Calculated properties

Within r2SCAN meta-GGA, V₃Hf₃C₅N (P4/mmm) is found to have an atomic volume of 10.9 A^3/atom.
Within GGA-PBEsol, Zn₃Hg₂MgS₆ (P3m1) (at 2 GPa) is found to have an atomic volume of 21.1 A^3/atom.
BiTlAg₂Cl₆ (R3) was studied in r2SCAN meta-GGA, where its atomic volume equals 28.4 A^3/atom.
Within vdW-DF3-opt1, lanthanum dibromide (LaBr₂) (R3m) (+2.4% biaxial strain in the (0001) plane) is found to have an atomic volume of 33.4 A^3/atom. Experiment gives unstrained LaBr2 (P63/mmc) a volume of 33.71 Å³/atom (diffraction).
Ga₂BP₃ (P3m1) was studied in DFT-LDA, where its atomic volume equals 16.8 A^3/atom.
Cu₃GeN (Pm3̄m) was studied in GGA-PBEsol, where its atomic volume equals 12.2 A^3/atom.
Within GGA-PBEsol, BiRhS (P2₁3) (remark: doubtful: two programs disagree under PBEsol) is found to have an atomic volume of 19.1 A^3/atom.
Al₂SrP₂ (R3̄m) was studied in PBEsol+D3(BJ), where its atomic volume equals 21.9 A^3/atom.
Cd₅SSe₂Te₂ (R3m) was studied in PET-OMAD-S+D3(BJ) (machine-learned potential), where its atomic volume equals 28.7 A^3/atom.
Al₄GaInPd₄ (C2/m) (-3% uniaxial strain along [001]) was studied in SOGGA, where its atomic volume equals 16.2 A^3/atom.
Li₄OBr₂ (I4/mmm) was studied in LAK, where its atomic volume equals 15.4 A^3/atom.
Sc₃O₄Br (P4/mmm) was studied in optB86b-vdW, where its atomic volume equals 14.3 A^3/atom.
calcium hafnate (CaHfO₃) (R3̄) was studied in GGA-PBEsol, where its atomic volume equals 13.3 A^3/atom.
BaCo2Cu (Cm) was studied in r2SCAN meta-GGA, where its atomic volume equals 20.4 A^3/atom.
Hg3SSe2 (P3m1) (at 8 GPa) was studied in HSE06 hybrid DFT, where its atomic volume equals 25.2 A^3/atom.
Within DFT-LDA, ScAg₂CsP₂O₈ (P3̄m1) is found to have an atomic volume of 13.1 A^3/atom.
Pd₂HfMg (Fm3̄m) was studied in r2SCAN meta-GGA, where its atomic volume equals 17.0 A^3/atom.
Within GFN1-xTB (tight binding), ordered InP₀.₈Sb₀.₂ (Imm2) (-1.2% biaxial strain in the (100) plane) is found to have an atomic volume of 27.5 A^3/atom.
Na₂K₃RbP₂ (P3m1) was studied in r2SCAN meta-GGA, where its atomic volume equals 31.2 A^3/atom.
α-aluminum fluoride was studied in r2SCAN meta-GGA, where its atomic volume equals 10.8 A^3/atom. Experiment gives it a volume of 10.92 Å³/atom (diffraction).
GaInSSe (R3m) (-1% biaxial strain in the (0001) plane) was studied in rev-vdW-DF2, where its atomic volume equals 25.2 A^3/atom.
CuNi₂Nb (I4/mmm) was studied in LAK, where its atomic volume equals 13.0 A^3/atom.
ZnBe₃SeTe₃ (Pm) was studied in PET-OMAD-S (machine-learned potential), where its atomic volume equals 22.2 A^3/atom.
Within r2SCAN+SOC, Hg₄SiGe₃Te₄ (P3m1) is found to have an atomic volume of 27.6 A^3/atom.